DFT results

ordered Hf0.5Zr0.5O2 [Pban] | RPBE | average volume per atom 12 Å^3/atom
InHgO [Pmmm], at 15 GPa | PET-OMat-S (machine-learned potential) | average volume per atom 17 Å^3/atom
MgGeSi2N4 [I-4] | LDA | average volume per atom 11 Å^3/atom
GeSi3O8 [Cmmm], -1.5% uniaxial strain along [010] | PET-OMat-S (machine-learned potential) | average volume per atom 8 Å^3/atom
Mn6InGeC2 [P4/mmm] | MACE-MPA-0 (machine-learned potential) | average volume per atom 12 Å^3/atom
NbW3 [Cmmm] | PW91 | average volume per atom 17 Å^3/atom
Th3Al2 [P4/mbm] | PBEsol | average volume per atom 26 Å^3/atom
ordered ZnSe0.5Te0.5 [P-4m2] | Stillinger-Weber (force field) | average volume per atom 26 Å^3/atom
KIn2CP [P4mm], biaxially strained by -0.75% in the (110) plane | PBE | average volume per atom 26 Å^3/atom
PbZnTe2 [R-3m] | CHGNet 0.3.0 (machine-learned potential) | average volume per atom 29 Å^3/atom
La2Mn3AuSi4 [P-4m2], +1.5% biaxial strain in the (001) plane | LDA | average volume per atom 17 Å^3/atom
α-Cr | r2SCAN | average volume per atom 11 Å^3/atom; vs experiment: volume = 11.99 Å³/atom (diffraction)